{"compound": "8H-silicon carbide", "system": "ε_[0001] = -1.5%, uniaxial", "measured": "unstrained SiC (8-layer polytype, P63mc): volume = 10.34 Å³/atom (diffraction)", "method": "GGA-PBEsol", "average volume per atom [Å^3/atom]": 10.3}
{"compound": "Hg3AsSe4I", "space_group": "P63mc, hexagonal", "system": "at p = 3 GPa", "method": "PET-MAD-S 1.6+D3(BJ) (machine-learned potential)", "average volume per atom [Å^3/atom]": 26.2}
{"compound": "AlB2-type yttrium diboride", "space_group": "P6/mmm, hexagonal", "measured": "volume = 12.12 Å³/atom (diffraction)", "method": "r²SCAN", "average volume per atom [Å^3/atom]": 12.1}
{"compound": "ordered AlP0.5As0.5", "space_group": "R3m, rhombohedral", "system": "ε_[0001] = +0.5%, uniaxial", "method": "DFT-LDA", "average volume per atom [Å^3/atom]": 21.4}
{"compound": "LiCoPO4 (lithium cobalt phosphate)", "space_group": "R-3, rhombohedral", "measured": "LiCoPO4 (Pnma): volume = 10.12 Å³/atom (298 K, diffraction)", "method": "rev-vdW-DF2", "average volume per atom [Å^3/atom]": 11.8}
{"compound": "MgAu2Al", "space_group": "P63/mmc, hexagonal", "system": "ε_[0001] = -2%, uniaxial", "method": "GGA-PBE", "average volume per atom [Å^3/atom]": 18.2}
{"compound": "cubic perovskite lead metastannate", "space_group": "Pm-3m, cubic", "measured": "PbSnO3 (Fd-3m): volume = 15.39 Å³/atom (diffraction)", "method": "GGA-PBE", "average volume per atom [Å^3/atom]": 14.0}
{"compound": "cubic perovskite lanthanum scandate", "space_group": "Pm-3m, cubic", "measured": "LaScO3 (Pnma): volume = 13.31 Å³/atom (diffraction)", "method": "GGA-PBEsol", "average volume per atom [Å^3/atom]": 13.1}
{"compound": "HfZrTiTe6", "space_group": "P3m1, trigonal", "system": "biaxial ε∥ = -0.75%, (0001) plane", "method": "optB88-vdW", "average volume per atom [Å^3/atom]": 30.3}
{"compound": "Ba3Pb2SnO9", "space_group": "Cmmm, orthorhombic", "system": "at p = 10 GPa", "method": "r²SCAN", "average volume per atom [Å^3/atom]": 14.3}
{"compound": "ordered Sc0.5Ga0.5N", "space_group": "P3m1, trigonal", "method": "GGA-PBE", "average volume per atom [Å^3/atom]": 13.3}
{"compound": "rock-salt zinc oxide", "system": "initial space group C2/c", "measured": "ZnO (P63mc): volume = 11.80 Å³/atom (diffraction)", "method": "GGA-PBE", "average volume per atom [Å^3/atom]": 10.1}
{"compound": "GeSi2N4", "space_group": "Pm, monoclinic", "method": "GFN1-xTB (tight binding)", "average volume per atom [Å^3/atom]": 11.8}
{"compound": "ZrWO5", "space_group": "I4mm, tetragonal", "system": "at p = 6 GPa", "method": "GGA-PBEsol", "average volume per atom [Å^3/atom]": 18.6}
{"compound": "ZrTaNb5N7", "space_group": "Cm, monoclinic", "method": "GGA-PBE", "average volume per atom [Å^3/atom]": 11.1}
{"compound": "L10 MnGa", "system": "ferromagnetic order", "method": "GGA-PBEsol", "average volume per atom [Å^3/atom]": 12.8}
{"compound": "Hf4ZrC2N3", "space_group": "Imm2, orthorhombic", "system": "biaxial ε∥ = +1%, (001) plane", "method": "MACE-MPA-0 (machine-learned potential)", "average volume per atom [Å^3/atom]": 12.2}
{"compound": "MgZnSSe", "space_group": "P3m1, trigonal", "method": "LAK", "average volume per atom [Å^3/atom]": 23.3}
{"compound": "Cr2S3 (chromium(III) sulfide)", "space_group": "R-3, rhombohedral", "system": "ε_[0001] = +2.4%, uniaxial", "method": "CHGNet 0.3.0 (machine-learned potential)", "average volume per atom [Å^3/atom]": 17.7}
{"compound": "TiSnS4", "space_group": "P-3m1, trigonal", "system": "biaxial ε∥ = +2.4%, (0001) plane", "method": "optB86b-vdW", "average volume per atom [Å^3/atom]": 21.7}
{"compound": "InGa3Se2S2", "space_group": "P3m1, trigonal", "system": "at p = 3 GPa", "method": "PBE+D3(BJ)", "average volume per atom [Å^3/atom]": 22.4}
{"compound": "B2 CuPd", "space_group": "Pm-3m, cubic", "system": "biaxial ε∥ = +1%, (001) plane", "measured": "unstrained CuPd (Pm-3m): volume = 13.34 Å³/atom (diffraction)", "method": "MEAM (force field)", "average volume per atom [Å^3/atom]": 12.7}
{"compound": "Sr2ScNbO6", "space_group": "P4/mmm, tetragonal", "method": "SevenNet-l3i5+D3(BJ) (machine-learned potential)", "average volume per atom [Å^3/atom]": 13.5}
{"compound": "Ge4Si3", "space_group": "R3m", "method": "PET-MAD-S 1.6 (machine-learned potential)", "average volume per atom [Å^3/atom]": 21.6}